AgCuCl2 (space group P3m1), at 6 GPa | HSEsol | calculated lowest direct band-gap energy E_dir: 1.954 eV
Al3P2As (space group P3m1) | GFN1-xTB (tight binding) (remark: without LO-TO splitting) | ω_max(Γ): 414 cm⁻¹
tin zinc oxide Sn4ZnO5 (space group R-3m) | SevenNet-0 (machine-learned potential) | E_f: -0.89 eV/atom
LiNbO3-type LiTaO3 | DFT-PBE | E_f: -2.79 eV/atom [expt.: formation enthalpy = -1416 kJ/mol (rhombohedral, powder, 298 K, oxide melt solution calorimetry with thermochemical cycle)]
W2AgNi intermetallic (space group Pmmm) | RPBE | D(E) averaged from about 0.2 eV below to about 0.2 eV above EF: 1.060 states/eV per atom | mean magnitude of the group velocity on the Fermi surface: 3.616 10⁵ m/s
CdI2-type MgI2 (space group P-3m1), (0001) in-plane biaxial strain of +2.4%, no out-of-plane cell relaxation | PBE+D3(BJ) (remark: without LO-TO splitting) | ω_max(Γ): 252 cm⁻¹
platinum palladium silicide Pt3PdSi4 (space group Pm), uniaxially strained by -0.75% along [100] | PET-OMAD-S (machine-learned potential) | cell volume per atom: 14.8 Å³/atom
TaSiC2 (space group P3m1), uniaxially strained by -3.6% along [0001] | SevenNet-l3i5 (machine-learned potential) | energy difference ΔE with respect to the unstrained lattice: 12.13 meV per atom | applied uniaxial stress (σ > 0 for tension): -8.618 GPa